Computed values

| crystal | symmetry | system | method | remark | result | measured |
|---|---|---|---|---|---|---|
| GeMg<sub>2</sub>O<sub>4</sub> | I4<sub>1</sub>/amd, No. 141 | - | DFT-HSE06 | - | calculated max. energy gap near E<sub>F</sub> 5.282 eV; calculated E<sub>LUMO</sub> − E<sub>HOMO</sub> 5.282 eV | GeMg2O4 (spinel, Fd-3m): optical gap 5.1 eV (film, spectroscopic ellipsometry) |
| AlInPSb | Pmc2<sub>1</sub>, No. 26 | neutral vacant indium site, periodic cell with 32 atoms | MGGAC | - | calculated max. energy gap near E<sub>F</sub> 0.416 eV; calculated E<sub>LUMO</sub> − E<sub>HOMO</sub> 0.000 eV | - |
| Ga<sub>4</sub>N<sub>3</sub>P | Pmn2<sub>1</sub>, No. 31 | neutral interstitial lithium, periodic cell with 32 atoms | N12 | - | calculated max. energy gap near E<sub>F</sub> 1.512 eV; calculated E<sub>LUMO</sub> − E<sub>HOMO</sub> 0.000 eV | - |
| As<sub>7</sub>Ga<sub>6</sub>In | Cm, No. 8 | phosphorus-on-arsenic substitution (site 5 of 7), on 1 of 21 sublattice sites | M06-2X | - | calculated max. energy gap near E<sub>F</sub> 3.936 eV; calculated E<sub>LUMO</sub> − E<sub>HOMO</sub> 3.936 eV | - |
| O<sub>3</sub>S | P2<sub>1</sub>/c, No. 14 | antimony-on-sulfur substitution, x_Sb = 12.5% | r2SCAN-L | - | calculated max. energy gap near E<sub>F</sub> 2.465 eV; calculated E<sub>LUMO</sub> − E<sub>HOMO</sub> 0.379 eV | - |
| chalcopyrite MgP<sub>2</sub>Si | I-42d, No. 122 | molybdenum-on-magnesium substitution, x_Mo = 6.25% | HISS | doubtful | calculated max. energy gap near E<sub>F</sub> 1.352 eV | undoped MgP2Si (chalcopyrite, I-42d): band gap 2.03 eV |
| BaBr<sub>5</sub>CsLi<sub>2</sub> | P4/mmm, No. 123 | selenium-on-bromine substitution (6-fold site), on 1 of 20 sublattice sites | DD-r2SCANH | doubtful | calculated max. energy gap near E<sub>F</sub> 3.354 eV | - |
| alpha-PbO2 | Pbcn | C substituting for O, 1 in 16 | HISS | - | calculated max. energy gap near E<sub>F</sub> 1.330 eV; calculated E<sub>LUMO</sub> − E<sub>HOMO</sub> 1.330 eV | undoped PbO2 (β, P42/mnm): optical gap 1.7 eV |
| H<sub>2</sub>S<sub>2</sub>SeTh<sub>2</sub> | - | bismuth-on-selenium substitution in a sheet, on 1 of 4 sublattice sites | DFT-HSE06 | doubtful: differences from other cells or methods may come from unequal k-meshes, smearings or other settings | calculated max. energy gap near E<sub>F</sub> 2.281 eV; calculated E<sub>LUMO</sub> − E<sub>HOMO</sub> 0.434 eV | - |
| O<sub>7</sub>PbTi<sub>3</sub> | P2<sub>1</sub>/m, No. 11 | - | DFT (LDA) | - | calculated max. energy gap near E<sub>F</sub> 2.000 eV; calculated E<sub>LUMO</sub> − E<sub>HOMO</sub> 2.000 eV | - |
| Gd2ZnO4 | C2/m | neutral Gd vacancy (site 2 of 2), 28-atom cell | HISS | doubtful: the result may owe much to the strain of another method's geometry | calculated max. energy gap near E<sub>F</sub> 3.127 eV; calculated E<sub>LUMO</sub> − E<sub>HOMO</sub> 1.106 eV | - |
| Ag2SeO3 | P21/c | P substituting for O (site 3 of 3), 4.17% P | DFT-HSE06 | - | calculated max. energy gap near E<sub>F</sub> 1.877 eV; calculated E<sub>LUMO</sub> − E<sub>HOMO</sub> 0.789 eV; net magnetic moment of the simulation cell (spin only) 1 μB; maximum site-projected spin moment 0.168 μB | undoped Ag2SeO3 (P21/c): band gap 3.72 eV (powder, diffuse reflectance) |
| Hg2Zn2S3Se | Pm | neutral S vacancy (site 1 of 3), 32-atom cell | DFT-HSE06 | - | calculated max. energy gap near E<sub>F</sub> 1.919 eV; calculated E<sub>LUMO</sub> − E<sub>HOMO</sub> 1.919 eV | - |
| double perovskite O<sub>6</sub>Sr<sub>2</sub>TaY | - | ruthenium-on-tantalum substitution, on 1 of 4 sublattice sites | DFT-HSE06 | - | calculated max. energy gap near E<sub>F</sub> 2.995 eV; calculated E<sub>LUMO</sub> − E<sub>HOMO</sub> 2.995 eV; net magnetic moment of the simulation cell (spin only) 3 μB | undoped O6Sr2TaY (P21/c): band gap 4.7 eV (powder, diffuse reflectance) |
| BaO<sub>4</sub>Sn<sub>3</sub> | P-62c, No. 190 | - | DFT-PBEsol | - | calculated max. energy gap near E<sub>F</sub> 1.742 eV; calculated E<sub>LUMO</sub> − E<sub>HOMO</sub> 1.742 eV | - |
| cubic double perovskite AlO<sub>6</sub>Sr<sub>2</sub>Ta | - | iridium-on-tantalum substitution, on 1 of 4 sublattice sites | DFT-r2SCAN | - | calculated max. energy gap near E<sub>F</sub> 2.760 eV; calculated E<sub>LUMO</sub> − E<sub>HOMO</sub> 0.000 eV | - |